Calculated properties

Zr4GeC2Sb (P-6m2) by DFT-r2SCAN -> volume 17.3 Å³/atom
monoclinic W₂YLaC₃ (Cm) by DFT-r2SCAN -> volume 15.7 Å³/atom
hexagonal GaIr₃Hf₃Ge₂ (P6̄2m) by DFT-r2SCAN -> volume 16.4 Å³/atom
triclinic C₈H₂₁NO₃Se (P1̄) by r2SCAN+rVV10 -> volume 7.9 Å³/atom
cubic GaNi₆Ge (Fm3̄m) by DFT-r2SCAN -> volume 11.1 Å³/atom
monoclinic PbScO₅As (C2/c) by DFT-r2SCAN -> volume 14.1 Å³/atom
Cs3(B12H12)Cl (R-3m) by DFT-r2SCAN -> volume 13.1 Å³/atom
SmPdIn (P-62m) by DFT-r2SCAN -> volume 22.5 Å³/atom
LaYIr2Ga4 (Amm2) by DFT-r2SCAN -> volume 19.4 Å³/atom
monoclinic Cd₅B₃O₉Cl (Cm) by DFT-r2SCAN -> volume 12.6 Å³/atom [experiment: volume = 12.50 Å³/atom (296 K, diffraction)]
Ba4PdAu (C2/c) by r2SCAN+rVV10 -> volume 46.0 Å³/atom
monoclinic Sc₆Ge₂SiTe₃ (C2/m) by DFT-r2SCAN -> volume 23.3 Å³/atom
triclinic CoLi₂NaF₆ (P1) by r2SCAN+U -> volume 10.8 Å³/atom
orthorhombic GaRh₃Mg₂ (Cmmm) by DFT-r2SCAN -> volume 14.2 Å³/atom
tetragonal Zn₈Rh₄Sc (I4/mmm) by DFT-r2SCAN -> volume 15.1 Å³/atom
BaH2I (Fmmm) by r2SCAN+rVV10 -> volume 25.6 Å³/atom
monoclinic ReCsCl₂F₆ (P2₁/c) by DFT-r2SCAN -> volume 21.1 Å³/atom
monoclinic ScYBr₆ (C2) by r2SCAN+rVV10 -> volume 32.2 Å³/atom
orthorhombic AuPd₆Cr₂ (Fmmm) by DFT-r2SCAN -> volume 15.0 Å³/atom
monoclinic Pu₂Cl₂F₃ (C2/m) by r2SCAN+U -> volume 18.6 Å³/atom
tetragonal InZnY₆ (I4/mmm) by DFT-r2SCAN -> volume 29.1 Å³/atom
MnSb4SeS6 (C2/m) by r2SCAN+rVV10 -> volume 24.1 Å³/atom
orthorhombic Al₃IrV₁₂ (Pmmm) by DFT-r2SCAN -> volume 13.6 Å³/atom
tetragonal PdIrP (P4/nmm) by DFT-r2SCAN -> volume 14.8 Å³/atom
orthorhombic ZnPd₂Ca₃ (Pnma) by DFT-r2SCAN -> volume 24.5 Å³/atom
tetragonal Hg₂GeTe₄ (I4̄) by r2SCAN+rVV10 -> volume 32.6 Å³/atom
orthorhombic Cr₂PtO₆ (Pnnm) by r2SCAN+U -> volume 10.4 Å³/atom
tetragonal Eu₂Ca₂P₂O (I4/mmm) by DFT-r2SCAN -> volume 22.7 Å³/atom
rhombohedral WLi₂O₄ (R3̄) by DFT-r2SCAN -> volume 13.5 Å³/atom [experiment: volume = 13.61 Å³/atom (diffraction)]
monoclinic Ti₆Ba₂O₁₁N₂ (Cm) by DFT-r2SCAN -> volume 12.8 Å³/atom
Sr2MnCmO6 (P21/c) by r2SCAN+U -> volume 13.3 Å³/atom
BiCuF5 (C2/c) by DFT-r2SCAN -> volume 15.4 Å³/atom